| formula | space group | system | method | remark | result | measured |
|---|---|---|---|---|---|---|
| Rh6GaSn | Cmmm | - | MACE-MPA-0 (machine-learned potential) | - | modulus of rigidity (Hill average) 78.54 GPa; Young's modulus (Voigt–Reuss–Hill average) 211.7 GPa; maximum phonon frequency at Γ (simulation cell) 228.8 cm^-1; energy of mixing ΔE$_{mix}$ (reference states: Rh$_3$Sn and Rh$_3$Ga, both in space group I4/mmm) 13.54 meV atom⁻¹; ν$_H$ 0.348; longitudinal sound speed in the polycrystalline material 5.444 km s⁻¹ | - |
| NaS | P-1 | on the lattice of NaSe | PBEsol | - | theoretical VBM–CBM gap 1.63 eV | - |
| CuPt-type In$_{0.5}$Al$_{0.5}$P | - | under biaxial strain of -3% in the (0001) plane | r2SCAN | without LO-TO splitting | highest optical phonon frequency at Γ 435 cm^-1 | - |
| RuRhZnSn | F-43m | - | r2SCAN+SOC | - | volume per atom 14.9 Å³/atom | - |
| In2CCl2 | P-3m1 | - | TM | - | formation energy per atom -0.26 eV atom⁻¹ | - |
| barium yttrium tantalate | C2/m | - | MGGAC | doubtful | CBM effective mass 0.67 m_0 | - |
| IrTaO$_4$ | I4$_1$md | - | OFR2 | - | hole eff. mass (directional harmonic avg.) 1.202 m_0 | - |
| CdZnGeO4 | Pmc21 | - | r2SCAN | - | CBM effective mass 0.18 m_0 | - |
| Ag$_2$HgGeS$_2$Te$_2$ | Fmm2 | - | HSE12+SOC | doubtful | theoretical VBM–CBM gap 0.69 eV | - |
| K$_5$NaO$_2$Po | P4/mmm | - | r2SCAN | doubtful | hole eff. mass (directional harmonic avg.) 2.771 m_0 | - |
| Ir$_3$Li | P4/mmm | - | PBEsol | doubtful | density of states within about 0.2 eV of the Fermi energy 0.644 states/eV per atom | - |
| Sr$_2$Si$_3$Al | P-6m2 | - | r2SCAN+SOC | - | formation energy per atom -0.42 eV atom⁻¹ | - |
| CaScCu$_2$Ge$_2$ | P-3m1 | - | r2SCAN | - | density of states within about 0.2 eV of the Fermi energy 0.400 states/eV per atom | - |
| MgInGaHfO$_6$ | R3 | - | r2SCAN+D3(BJ) | - | CBM effective mass 0.36 m_0 | - |
| ordered PbS$_{0.2}$Se$_{0.8}$ | R3m | cell parameters taken from Hg$_5$SSe$_4$ | HISS | - | theoretical VBM–CBM gap 0.44 eV | - |
| Pd$_2$AuIn | P4/mmm | - | r2SCAN-L | - | volume per atom 17.1 Å³/atom | - |
| Ba$_4$Ge$_3$O$_{10}$ | I4/mmm | uniaxially strained by +1.5% along [110], zero transverse strain | PET-MAD-S 1.6+D3(BJ) (machine-learned potential) | without LO-TO splitting | highest optical phonon frequency at Γ 613 cm^-1 | - |
| K$_2$MnCl$_4$Br$_2$ | I4/mmm | under biaxial strain of +1.2% in the (001) plane | HSE06 | - | perpendicular strain ε$_⊥$ along the (001) normal -1.190 % | - |
| Ga4P2AsSb | P-4m2 | - | PBEsol | - | elastic constant C$_{13}$ 50.10 GPa; elastic constant C$_{33}$ 111.7 GPa; elastic constant C$_{44}$ 52.62 GPa; ν$_H$ 0.247; H$_V$ (empirical estimate) 6.512 GPa; longitudinal sound speed in the polycrystalline material 5.107 km s⁻¹ | - |
| Hf$_2$NiGa$_3$ | R-3m | - | HSE06 | - | elastic constant C$_{33}$ 284.5 GPa; elastic constant C$_{44}$ 74.72 GPa; ν$_H$ 0.257; longitudinal sound speed in the polycrystalline material 4.795 km s⁻¹; polycrystalline transverse sound velocity 2.741 km s⁻¹; Θ$_D$ (elastic) 360.6 K | - |
| BaMg$_2$SeS$_2$ | Immm | uniaxial [001] strain of +1.5% | GLLB-SC | - | theoretical VBM–CBM gap 3.86 eV | - |
| hexagonal gallium(III) phosphide | - | under biaxial strain of +1.5% in the (11-20) plane | PBEsol | without LO-TO splitting | highest optical phonon frequency at Γ 352 cm^-1 | unstrained GaP (zinc blende, F-43m): highest zone-centre phonon 367 cm⁻¹ (Raman spectroscopy) |
| Nb$_2$Ta$_4$Mo$_3$ | P-3m1 | - | HSE06 | - | theoretical VBM–CBM gap 0.00 eV | - |
| ordered Ta$_{0.5}$Nb$_{0.5}$CoSi$_{0.5}$Ge$_{0.5}$ | I-4 | - | r2SCAN | doubtful | CBM effective mass 0.27 m_0 | - |
| Zn6S5O | Pm | - | PBEsol | - | hole eff. mass (directional harmonic avg.) 0.390 m_0; modulus of rigidity (Hill average) 34.25 GPa; Young's modulus (Voigt–Reuss–Hill average) 90.44 GPa; maximum phonon frequency at Γ (simulation cell) 447.1 cm^-1; energy of mixing ΔE$_{mix}$ (reference states: ZnO and ZnS, both in space group R3m) 56.10 meV atom⁻¹; ν$_H$ 0.321 | - |
| Al2O3 | P63/mmc | at 4 GPa | r2SCAN | - | a-axis length 2.992 Å; unit-cell edge length c 11.44 Å; D$_{calc}$ 3.818 g/cm3; average distance from each atom to its closest neighbor 1.854 Å; minimum first-shell distance around Al 1.727 Å; first-shell Al bond distance (max.) 1.965 Å | Al2O3 (χ, P63/mmc) at ambient pressure: a = 5.63 Å, density 3.35 g/cm³ |
| ordered Mg$_{0.5}$Zn$_{0.5}$O | Cmmm | under biaxial strain of -0.5% in the (001) plane | WC | - | strain energy 0.229 meV atom⁻¹; average in-plane stress (tensile positive) -0.574 GPa | - |
| rhombohedral barium titanium oxide | - | uniaxial [1-100] strain of -2.4% | PBEsol | without LO-TO splitting | highest optical phonon frequency at Γ 521 cm^-1 | unstrained BaTiO3 (R3m): highest zone-centre phonon 522 cm⁻¹ (single crystal, Raman scattering) |
| Ta$_3$Mo$_5$ | Im-3m | - | optB88-vdW | - | density of states within about 0.2 eV of the Fermi energy 0.515 states/eV per atom | - |
| Si$_5$C$_3$ | Amm2 | under 4 GPa pressure | r2SCAN | - | density of states within about 0.2 eV of the Fermi energy 0.264 states/eV per atom | - |
| CaGaN | P4/mmm | - | PBEsol | - | volume per atom 16.1 Å³/atom | CaGaN (P4/nmm): volume 16.05 Å³/atom (diffraction) |
| Rb2PbSe2O8 | R-3m | - | PBEsol | without LO-TO splitting | highest optical phonon frequency at Γ 882 cm^-1 | - |